- magnesium zinc oxide MgZn₂O₃ in P3m1: HSE06@PBE calculated smallest direct gap 2.998 eV; vs expt.: MgZn2O3 (alloy, P63mc): band gap 3.99 eV (film, optical transmission)
- β-Sn in I41/amd, -0.8% uniaxial strain along [110]: PBE min. optical phonon freq. at Γ (imag. as negative) 43.55 1/cm
- SnGeF₈ in C2/m: r2SCAN+rVV10 formation energy from the elements -2.60 eV atom⁻¹
- intermetallic Ru₄PtCu₄Al₃ in Cm, (001) plane strained biaxially by +2%: PBE d_max from Pt to its first coordination shell 2.610 Å, strain perpendicular to the (001) plane -2.246 %
- ScAlO3 in Imma: MACE-MPA-0 (machine-learned potential) min. optical phonon freq. at Γ (imag. as negative) -67.28 1/cm
- intermetallic Fe₃CoPdNi in Cm, -1.2% [001] uniaxial strain: SevenNet-l3i5 (machine-learned potential) strain energy E_s 0.542 meV/atom, uniaxial normal stress (compression negative) -1.205 GPa
- karelianite (V₂O₃), -1.5% [0001] uniaxial strain: PBE mean atomic volume 9.7 Å^3/atom; vs expt.: unstrained V2O3 (R-3c): volume 9.88 Å³/atom (diffraction)
- zirconium platinum silicide ZrPtSi in F4̄3m, (001) plane strained biaxially by -1.5%: PET-MAD-S 1.6+D3(BJ) (machine-learned potential) min. optical phonon freq. at Γ (imag. as negative) 226.6 1/cm
- PdNiAgIn2 in P3m1, -1.5% biaxial strain in the (0001) plane: PBEsol a-axis lattice constant 4.288 Å, cell parameter along the c axis 5.464 Å, density 9.594 g/cm3, mean nearest-neighbor separation 2.629 Å, smallest first-neighbour distance of palladium 2.719 Å, d_max from Pd to its first coordination shell 2.881 Å
- cadmium zinc tin oxide CdZnSn₂O₆ in R3: PBE m_h* (harmonic average over directions) 2.658 mₑ
- IrCo2Ni in Pmm2: PET-OMat-S (machine-learned potential) mean atomic volume 11.9 Å^3/atom
- KYZr2O6 in Amm2: PBE calculated band gap 3.71 eV
- intermetallic MnPdPtNi in Pmmm: PBEsol density of states within about 0.2 eV of the Fermi energy 0.943 states/eV per atom, spin polarization ratio near the Fermi energy -2.48 %, largest atomic spin magnetic moment 3.600 Bohr magnetons
- Ir3Rh in C2/m, +1.12% shear strain between [100] and [010]: PBE density of states within about 0.2 eV of the Fermi energy 1.034 states/eV per atom, strain energy E_s 0.922 meV/atom, stress in shear 1.793 GPa
- potassium magnesium antimonide KMgSb in P4/nmm: LDA calculated band gap 1.29 eV
- 2H-InAs: PBEsol mean atomic volume 28.3 Å^3/atom; vs expt.: InAs (F-43m): volume 27.79 Å³/atom (diffraction)
- indium gallium selenide InGaSe₂, two-dimensional crystal: PBEsol m_e* 0.16 mₑ
- lead germanide PbGe₃ in P4̄m2, using the SnGe₃ cell parameters: PBE density of states within about 0.2 eV of the Fermi energy 0.114 states/eV per atom
- LiBiZr2O6 in C2/m: PBEsol formation energy from the elements -2.57 eV atom⁻¹
- YAl2BN4 in Pm: PBE average of the 4 shortest interatomic distances from the Y site 2.185 Å
- cadmium hafnium tin oxide Cd₄HfSnO₈ in P2/m, at p = 5 GPa: PBE m_e* 0.19 mₑ
- SnGeSi₂O₈ in P1, +1.6% [001] uniaxial strain: PBEsol calculated band gap 2.87 eV
- RbCuH₂O₂ in C2, using the KCuH₂O₂ cell parameters: PBEsol (remark: doubtful) m_h* (harmonic average over directions) 4.962 mₑ
- GaAl2N3 in P3m1, +2% biaxial strain in the (11-20) plane, other dimensions held: PBEsol min. optical phonon freq. at Γ (imag. as negative) 145.4 1/cm, average high-frequency dielectric constant 5.113, static refractive index n(0) averaged over directions 2.261; vs expt.: GaAl2N3 (alloy, P63mc): refractive index 2.176 (film, in the basal plane, prism coupling at 632.8 nm)
- Rb2K2Mn3O6 in C2/m: PBE+U formation energy from the elements -1.79 eV atom⁻¹
- Re₂SSe₃ in P3̄m1: PBE+D3(BJ) c33 66.02 GPa, c44 21.77 GPa, Poisson's ratio (Hill) 0.198
- rock-salt YSb in Fm-3m: r²SCAN Poisson's ratio (Hill) 0.241, longitudinal wave speed c_L in a polycrystal 4.470 km s⁻¹, isotropic aggregate V_S 2.611 km s⁻¹, θ_D^el 277.5 K
- titanium ruthenium iridium oxide Ti₂RuIrO₈ in Cmm2, -2% [010] uniaxial strain: PBE density of states within about 0.4 eV of the Fermi energy 0.428 states/eV per atom, spin polarization ratio near the Fermi energy -1.98 %, largest atomic spin magnetic moment 0.539 Bohr magnetons, strain energy E_s 4.466 meV/atom, uniaxial normal stress (compression negative) -6.341 GPa
- SiC in P63/mmc: PBE (remark: doubtful: it includes the strain energy of another functional's geometry) formation energy from the elements 0.52 eV atom⁻¹; vs expt.: SiC (3C, F-43m): formation enthalpy -62.7 kJ/mol (298 K)
- HfTi7Si8 in Pmmm, -1.6% uniaxial strain along [010]: PBEsol density of states within about 0.4 eV of the Fermi energy 0.599 states/eV per atom, strain energy E_s 1.989 meV/atom, uniaxial normal stress (compression negative) -2.688 GPa
- Cu₂MgSiO₄ in P3̄m1: r2SCAN+D4 (remark: doubtful) density of states within about 0.2 eV of the Fermi energy 0.330 states/eV per atom
- intermetallic PdFe in P6̄m2: SevenNet-0 (machine-learned potential) min. optical phonon freq. at Γ (imag. as negative) 103.4 1/cm